Simulation summary

formula & symmetry & case & method & remark & result & measured \\
\hline
InGaAs$_2$ & No. 166 & Tl substituting for Ga, sublattice concentration 1/7 & DFT (PBEsol) & - & substitution energy 0.60 eV & - \\
Ca$_2$TiPt$_3$Si$_4$ & No. 115 & neutral Si vacancy (site 2 of 3), 40 atoms per supercell & AM05 & - & density of states within about 0.4 eV of the Fermi level 0.520 states/eV per atom & - \\
Ca2PdCuAl4 & Amm2 & (010) surface, 10.4 Å film & r²SCAN+SOC & - & computed band gap 0.00 eV & - \\
Mn$_3$Co (110) & No. 225 & d$_{slab}$ = 4.0 Å & r2SCAN meta-GGA & - & mean distance to the nearest neighbour 2.521 Å; distance between the film's outermost nuclei 2.909 Å; shortest distance between two atoms 2.495 Å & - \\
BaLaAu$_2$Sn$_2$ (11-20) & No. 164 & d$_{slab}$ = 7.2 Å & DFT (PBEsol) & - & density of states within about 0.2 eV of the Fermi level 0.746 states/eV per atom & - \\
Ge4Sn4SeS3Te4 & Pm & - & DFT (PBEsol) & - & formation energy -0.26 eV/atom & - \\
Ti$_2$Ir$_2$In & No. 127 & - & r2SCAN meta-GGA & - & density of states within about 0.4 eV of the Fermi level 0.617 states/eV per atom & - \\
3R-molybdenum(IV) sulfide & - & Y substituting for Mo, sublattice concentration 1/12 & rVV10 & - & substitution energy 0.29 eV & - \\
Sn7Ge9 & Cm & - & HSE06 hybrid DFT & - & computed widest gap near the Fermi level 0.217 eV; computed gap between filled and empty levels 0.217 eV & - \\
hexagonal lanthanum(III) oxide & No. 164 & - & PET-MAD-S 1.6 (machine-learned potential) & - & bulk modulus 113 GPa & bulk modulus 102 GPa (powder, high-pressure X-ray diffraction) \\
In$_2$GaBP$_4$ & No. 6 & As substituting for P (site 4 of 4), sublattice concentration 1/16 & HSE06 hybrid DFT & - & substitution energy -0.27 eV & - \\
Hf$_4$Co$_7$Ge$_6$ & No. 229 & Cd substituting for Ge, 8.33% Cd-doped & HSE06 hybrid DFT & - & density of states within about 0.4 eV of the Fermi level 0.110 states/eV per atom & - \\
NiAgAl$_3$ & No. 160 & - & DFT (PBEsol) & - & elastic constant C33 172.8 GPa; elastic constant C44 50.50 GPa; Poisson's ratio (Hill average) 0.327; longitudinal speed of sound in a polycrystal 5.452 km/s; transverse speed of sound in a polycrystal 2.766 km/s; elastic Debye temperature 375.6 K & - \\
W$_3$Si$_4$ (100) & No. 139 & d$_{slab}$ = 4.8 Å & HSE06 hybrid DFT & doubtful: it includes the strain energy of another functional's geometry & surface energy 3.08 J/m2 & - \\
HfTiZr$_4$Ga$_4$ & No. 83 & - & r2SCAN meta-GGA & - & volume 19.4 Å³/atom & - \\
Sr$_4$Mg$_5$La (110) & No. 123 & d$_{slab}$ = 11.5 Å & vdW-DF & - & work function 1.60 eV & - \\
Zr3Pd4Sb4 & P1 & neutral Pd vacancy (site 3 of 4), 33-atom cell, from the pure elements & r2SCAN meta-GGA & - & formation energy 1.32 eV & - \\
LaCu$_2$P$_2$ (101) & No. 139 & d$_{slab}$ = 11.0 Å & HISS & - & computed band gap 0.00 eV & - \\
B$_4$PAs$_2$Sb (11-20) & No. 160 & d$_{slab}$ = 3.4 Å & HISS+SOC & - & computed band gap 2.40 eV & - \\
Au$_4$AgZn$_2$Al & No. 166 & neutral Au vacancy (8-fold site), 32-atom supercell, elemental reference states & r²SCAN+D4 & - & formation energy 0.69 eV & - \\
Ta$_3$Ru$_4$Al & No. 166 & Mn substituting for Ta (8-fold site), sublattice concentration 1/12 & r2SCAN meta-GGA & - & density of states within about 0.4 eV of the Fermi level 0.615 states/eV per atom; largest spin moment on one atom 4.067 μB & - \\
K2MgH4 & I4/mmm & (001) surface, 20.1 Å film & HSE06 hybrid DFT & - & ionization energy 4.18 eV & - \\
CrMnRh$_6$ & No. 187 & neutral Cr-on-Rh antisite defect (site 2 of 2), 24-atom supercell, elemental reference states & r2SCAN meta-GGA & - & formation energy 0.32 eV & - \\
Te$_2$As$_2$S & No. 2 & ultrathin sheet, number of layers: 2 & HSE06+D3(BJ) & - & electron affinity 4.93 eV & - \\
γ′-GaSe & R-3m & - & r²SCAN+D3(BJ) & - & computed smallest direct gap 1.294 eV & GaSe (ε, P-6m2): smallest direct gap 2.03 eV (single crystal, 300 K, from excitonic lineshape fit to absorption edge, E perpendicular to c, optical absorption) \\
SrLa4Ag5 & P4/mmm & (110) surface, 8.0 Å film & AM05 & doubtful: the cells may differ in a second way, such as a distortion that only some of them made, so their differences needn't come from the stated change & work function 2.18 eV & - \\
tetragonal Bi$_2$IrSc$_4$ & I4/mcm, No. 140 & (100) slab, 11.0-Å-thick slab & r2SCAN meta-GGA & - & work function 3.89 eV & - \\
Ta$_3$IrRh$_2$ (101) & No. 123 & d$_{slab}$ = 8.3 Å & r2SCAN meta-GGA & - & density of states within about 0.2 eV of the Fermi level 0.889 states/eV per atom & - \\
ZrNb2MoN4 & P3m1 & (11-20) surface, 4.5 Å film & DFT-LDA & - & work function 3.63 eV & - \\
Pb$_2$CdSeTe$_2$ (010) & No. 44 & d$_{slab}$ = 12.4 Å & r²SCAN+SOC & - & ionization energy 4.43 eV & - \\
BiInSe3 & Pnma & (010) surface, 4.1 Å film & BLYP & - & electron affinity 3.92 eV & - \\
Sc2VAlO6 & R3 & N substituting for O (site 2 of 2), 16.7% N & r²SCAN-L & - & computed gap between filled and empty levels 1.027 eV & - \\